According to optB88-vdW, Ta [#229] has an elastic constant C33 of 262 GPa, an elastic constant C44 of 64.8 GPa and an elastic constant C66 of 64.8 GPa. Measurements on Ta (Im-3m) find a C44 of 82.5 GPa (bcc, 298 K). At the DFT (LDA) level, In [#139] shows an elastic constant C33 of 56.2 GPa, an elastic constant C44 of 6.2 GPa and an elastic constant C66 of 7.2 GPa. Experiment gives it a C33 of 45.15 GPa (tetragonal, single crystal, 300 K, adiabatic), a C44 of 6.53 GPa (tetragonal, single crystal, 300 K, adiabatic) and a C66 of 12.2 GPa (single crystal, 293 K). According to r2SCAN+D4, D88 Ti5Si3 has an elastic constant C33 of 290 GPa, an elastic constant C44 of 104 GPa and an elastic constant C66 of 93.9 GPa. In the lab, it shows a C33 of 268 GPa (hexagonal Ti5Si3, 298 K), a C44 of 93 GPa (hexagonal Ti5Si3, 298 K) and a C66 of 89.3 GPa (single crystal, rectangular parallelepiped resonance). According to AM05, Ti2SnC MAX phase has an elastic constant C33 of 279 GPa, an elastic constant C44 of 108 GPa and an elastic constant C66 of 98.4 GPa. According to PBE+U, LuMnO3 [#185] has an elastic constant C33 of 311 GPa, an elastic constant C44 of 93.3 GPa and an elastic constant C66 of 53.0 GPa. According to r2SCAN0, ZrMo2 Laves phase has an elastic constant C33 of 284 GPa, an elastic constant C44 of 80.6 GPa and an elastic constant C66 of 80.6 GPa. According to optB88-vdW, γ-CuI [#216] has an elastic constant C33 of 51.6 GPa, an elastic constant C44 of 20.4 GPa and an elastic constant C66 of 20.4 GPa. When it is measured, the C44 is 18.2 GPa (sphalerite). At the AM05 level, α-BeH2 shows an elastic constant C33 of 89.5 GPa, an elastic constant C44 of 32.5 GPa and an elastic constant C66 of 24.7 GPa. At the DFT-PBEsol level, PrAlO3 [#167] shows an elastic constant C33 of 396 GPa, an elastic constant C44 of 125 GPa and an elastic constant C66 of 106 GPa. According to HSE06+D3, NaLiHSiB3O8 [#14] has an elastic constant C33 of 132 GPa, an elastic constant C44 of 35.3 GPa and an elastic constant C66 of 31.4 GPa. At the r2SCAN0 level, coloradoite (HgTe) shows an elastic constant C33 of 57.2 GPa, an elastic constant C44 of 23.4 GPa and an elastic constant C66 of 23.4 GPa. In the lab, it shows a C44 of 21.2 GPa (300 K). At the r2SCAN+D4 level, pyrite-type PtSb2 [Pa-3] shows an elastic constant C33 of 252 GPa, an elastic constant C44 of 59.0 GPa and an elastic constant C66 of 59.0 GPa. When it is measured, the C44 is 59 GPa (pyrite, single crystal, 298 K, ultrasonic pulse-echo). According to BEEF-vdW, CeRu2Si2 [#139] has an elastic constant C33 of 212 GPa, an elastic constant C44 of 72.0 GPa and an elastic constant C66 of 114 GPa. Experimentally, it has a C33 of 121.5 GPa (tetragonal ThCr2Si2-type, 300 K, elastic constants reported in earlier work). According to LAK, AlB2-type ScB2 [#191] has an elastic constant C33 of 404 GPa, an elastic constant C44 of 196 GPa and an elastic constant C66 of 240 GPa. According to BEEF-vdW, zinc-blende CdTe has an elastic constant C33 of 42.2 GPa, an elastic constant C44 of 16.8 GPa and an elastic constant C66 of 16.8 GPa. When CdTe (F-43m) is measured, the C44 is 19.94 GPa (zincblende, 298 K). At the PBE0 level, scheelite LiLuF4 shows an elastic constant C33 of 173 GPa, an elastic constant C44 of 42.4 GPa and an elastic constant C66 of 25.9 GPa. At the HSEsol level, Fe3Al2Si3O12 [Ia-3d] shows an elastic constant C33 of 320 GPa, an elastic constant C44 of 84.0 GPa and an elastic constant C66 of 84.0 GPa. As measured, Fe3Al2Si3O12 (Ia-3d) has a C44 of 94.4 GPa (almandine garnet, single crystal, 293 K, natural garnet). According to r2SCAN+D4, Hf2SnC MAX phase [#194] has an elastic constant C33 of 268 GPa, an elastic constant C44 of 106 GPa and an elastic constant C66 of 97.9 GPa. According to B3LYP, hexagonal La2O3 [P-3m1] has an elastic constant C33 of 137 GPa, an elastic constant C44 of 56.3 GPa and an elastic constant C66 of 41.8 GPa. According to r2SCAN+rVV10, B2 TiNi [#221] has an elastic constant C33 of 208 GPa, an elastic constant C44 of 48.9 GPa and an elastic constant C66 of 48.9 GPa. In the lab, TiNi (Pm-3m) shows a C44 of 40 GPa (B2). At the r2SCAN+D3 level, cubic KNbO3 shows an elastic constant C33 of 436 GPa, an elastic constant C44 of 102 GPa and an elastic constant C66 of 102 GPa. In experiments on it, the C44 is 90 GPa (cubic, high-temperature cubic phase). At the revPBE+D3 level, half-Heusler TiCoSb [#216] shows an elastic constant C33 of 299 GPa, an elastic constant C44 of 78.7 GPa and an elastic constant C66 of 78.7 GPa. At the DFT-PBEsol level, filled skutterudite LaRu4P12 shows an elastic constant C33 of 316 GPa, an elastic constant C44 of 107 GPa and an elastic constant C66 of 107 GPa. According to r2SCAN+rVV10, γ-TiAl [P4/mmm] has an elastic constant C33 of 172 GPa, an elastic constant C44 of 126 GPa and an elastic constant C66 of 49.4 GPa.